| compound | space group | system | functional | remark | volume [Å³ per atom] | observed |
|---|---|---|---|---|---|---|
| ordered Ga$_{0.5}$Al$_{0.5}$N | P4/mmm, No. 123 | - | r2SCAN meta-GGA | - | 8.8 | - |
| bcc K | - | +2% (001) biaxial strain | r2SCAN+rVV10 | - | 75.5 | unstrained K (Im-3m): volume 71.77 Å³/atom (66 K, diffraction) |
| rhombohedral BaTiO$_{3}$ | R3m, No. 160 | -2.4% [1$\bar{1}$00] uniaxial strain | rigid-ion Morse (force field) | doubtful | 12.7 | unstrained BaTiO3 (R3m): volume 12.83 Å³/atom (diffraction) |
| Pt2AgB | P-3m1 | - | mBEEF | - | 14.2 | - |
| Ta2O5 | Cmmm | at 6 GPa | PET-OMAD-S (machine-learned potential) | - | 13.4 | Ta2O5 (Pmmm) at ambient pressure: volume 12.73 Å³/atom (diffraction) |
| Ti$_{2}$GaB$_{6}$ | R$\bar{3}$m, No. 166 | - | PET-OMat-S (machine-learned potential) | - | 8.8 | - |
| SrLaPt$_{2}$P$_{2}$ | P$\bar{3}$m1, No. 164 | - | DFT (PBEsol) | - | 21.0 | - |
| Ti$_{3}$Pt$_{3}$GeSi$_{2}$ | Imm2, No. 44 | - | BEEF-vdW | - | 17.5 | - |
| ordered Zn$_{0.5}$Cd$_{0.25}$Hg$_{0.25}$S$_{0.75}$Se$_{0.25}$ | Amm2, No. 38 | - | DFT-LDA | - | 22.4 | - |
| H$_{2}$AlI$_{5}$ | P1, No. 1 | - | r2SCAN+D3(BJ) | - | 35.1 | - |
| D022 MoNi$_{3}$ | - | - | r2SCAN meta-GGA | - | 11.6 | MoNi3 (Pmmn): volume 11.90 Å³/atom (diffraction) |
| In2AlSbAs2 | Cm | - | rev-vdW-DF2 | - | 29.0 | - |
| CsLuSTe | R3m, No. 160 | - | PET-OMat-S (machine-learned potential) | - | 33.1 | - |
| TiAl2 | Pmmn | - | optB88-vdW | - | 16.7 | TiAl2 (Cmmm): volume 16.09 Å³/atom (diffraction) |
| AlGa3PAs2Sb | P1 | - | SevenNet-0+D3(BJ) (machine-learned potential) | - | 23.3 | - |
| In$_{2}$SnS | I$\bar{4}$2d, No. 122 | - | mBEEF | - | 31.4 | - |